Simulation summary

Ti4AlAg3 (space group I4/mmm) was studied in r²SCAN, where its atomic volume equals 17 Å³/atom. ordered GaP₀.₂₅Sb₀.₇₅ (space group No. 8) was studied in r²SCAN, where its atomic volume equals 27 Å³/atom. PdTi₅ (space group No. 65) was studied in EAM (force field), where its atomic volume equals 18 Å³/atom. Within r²SCAN, HfSi₂W (space group No. 44) is found to have an atomic volume of 16 Å³/atom. Within r²SCAN, Hg₂MgS₅Zn₂ (space group No. 44) is found to have an atomic volume of 23 Å³/atom. Within HSEsol, W4MoC5 (space group Amm2) is found to have an atomic volume of 10 Å³/atom. Within PBEsol, AgAl₄ (space group No. 166) (+2% uniaxial strain along [11-20]) is found to have an atomic volume of 16 Å³/atom. AgCu₂Ta (space group No. 123) was studied in PET-OMat-S (machine-learned potential), where its atomic volume equals 15 Å³/atom. Within PBEsol+D3(BJ)-ATM+SOC, rutile SnO2 (space group P42/mnm) (-0.75% biaxial strain in the (100) plane) is found to have an atomic volume of 12 Å³/atom. Experiment gives unstrained SnO2 (P42/mnm) a volume of 11.91 Å³/atom (diffraction). TiNbAl4 (space group F-43m) was studied in MACE-MPA-0 (machine-learned potential), where its atomic volume equals 16 Å³/atom. Ni2AuAg3 (space group P4/mmm) was studied in EAM (force field), where its atomic volume equals 15 Å³/atom. Within r²SCAN, Ca2AuGa3 (space group Cm) is found to have an atomic volume of 21 Å³/atom.